formula  symmetry  system  functional  remark  cell volume per atom [Å^3/atom]  lab value
wurtzite BeO  P63mc  -1% uniaxial strain along [1-100]  r2SCAN  -  6.8  unstrained BeO (P63mc): volume = 6.90 Å³/atom (diffraction)
AuTiZr2  P4/mmm, no. 123  +1.6% (100) biaxial strain  HSE06  -  20.4  -
AlLu2O6Sc  C2/m, no. 12  -  HSE06  -  11.1  -
AlIn3P2Sb2  P3m1, no. 156  -  r2SCAN+SOC  -  28.8  -
ordered Mg0.5Hg0.5S  P-4m2, no. 115  [100] axis strained uniaxially by -3%  PBEsol  -  23.7  -
Al2PtRh  I4/mmm, no. 139  -  r2SCAN  -  13.8  -
CaMg7O8  P3m1  -  MACE-MPA-0+D3(BJ) (machine-learned potential)  -  12.4  -
BiOY3  Pm-3m, no. 221  -  MACE-MPA-0 (machine-learned potential)  -  21.5  -
InGa4P3As2  R3m  at 1.5 GPa  r2SCAN  -  21.9  -
AsNbSi  P4/nmm, no. 129  -3% (110) biaxial strain  r2SCAN  -  15.4  unstrained AsNbSi (P4/nmm): volume = 16.04 Å³/atom (diffraction)
F4GaK  P4/mmm, no. 123  -  PBEsol  doubtful: two programs disagree under PBEsol  15.6  F4GaK (Pnma): volume = 14.56 Å³/atom (diffraction)
AgF2Na  P21/m, no. 11  [100] axis strained uniaxially by -1%  LDA  -  12.4  -